[PBEsol+D3(BJ)] BaAu2Bi4 (P42/mnm): DOS within ~0.4 eV of EF = 0.451 states/eV per atom
[SevenNet-0 (machine-learned potential)] Pt8Ba2As (Cm, #8), neutral Pt vacancy (next to 1 As and 7 Pt), 33-atom supercell, elemental reference states: ΔEf = 1.27 eV
[mBEEF] Ga4Ir2Sc (R-3m, #166), Zn atom occupying a Ga lattice site (10-fold site), substituted fraction x = 1/16: DOS within ~0.4 eV of EF = 0.445 states/eV per atom
[hybrid DFT (HSE06)] V2ZnO6 (Amm2, #38), neutral Zn interstitial, 36-site supercell (remark: doubtful): theoretical maximum bandgap in the neighbourhood of the Fermi energy = 1.266 eV, total magnetic moment per cell = 2 μ_B; vs expt.: undoped V2ZnO6 (C2/m): band gap = 2.09 eV (powder, diffuse reflectance)
[DFT (LDA)] WK2O3S (C2/m, #12), neutral W vacancy, 28-atom supercell, elemental reference states (remark: doubtful: it includes the strain energy of another functional's geometry): ΔEf = 3.95 eV
[hybrid DFT (HSE06)] SnPb4Se5 (C2/m, #12), (110)-oriented surface, 8.1-Å-thick slab: theoretical energy band gap = 1.53 eV
[EV93] SnFeLaSrO6 (Pc, #7) (remark: not the ground state): highest spin moment of any atom = 4.025 μ_B
[r2SCAN+D4] fluorite CaF2, (311)-oriented surface, 21.2-Å-thick slab: ionisation energy = 7.65 eV; vs expt.: CaF2 (Fm-3m): ionisation energy = 11.96 eV (printed as work function, counted from valence band top)
[PET-OMat-S (machine-learned potential)] PtCaP (Pmc21, #26), neutral Pt vacancy (site 1 of 2), 24-atom supercell, elemental reference states: ΔEf = 1.87 eV
[DFT (r2SCAN)] IrTaSi (P21/m, #11), Zn atom occupying a Si lattice site (next to 5 Ir and 4 Ta), substituted fraction x = 1/12: lattice parameter a = 6.394 Å, lattice parameter b = 3.798 Å, cell parameter along the c axis = 10.95 Å, ⟨dNN⟩ (dopant site, 9-fold coordination) = 2.582 Å, volume change per atom = 0.319 %
[DFT (r2SCAN)] CuAgCo2 (I4/mmm, #139), neutral Co vacancy, 36-site supercell: average outward breathing displacement of the defect's nearest neighbours = 0.005 Å, maximum host-atom displacement = 0.094 Å
[PBEsol+DMFT] tetragonal Heusler SnRh2Fe, (100)-oriented surface, 6.1-Å-thick slab: largest long-lived d-shell local moment in the paramagnetic state = 2.937 μ_B, max. instantaneous d moment = 3.042 μ_B
[DFT (r2SCAN)] LiHAlPO5 (P-1), Sn substituting for P, 1 in 4: total magnetic moment per cell = 1 μ_B, highest spin moment of any atom = 0.749 μ_B
[DFT-PBEsol] AlPt4Sc2Si (Amm2, #38), (010)-oriented surface, 8.8-Å-thick slab: specific surface energy = 1.96 J/m^2
[hybrid DFT (HSE06)] InMnVF6 (P312): highest spin moment of any atom = 4.642 μ_B
[DFT (r2SCAN)] ZnNdAsO (P4/nmm, #129): volume = 18.2 Å³ per atom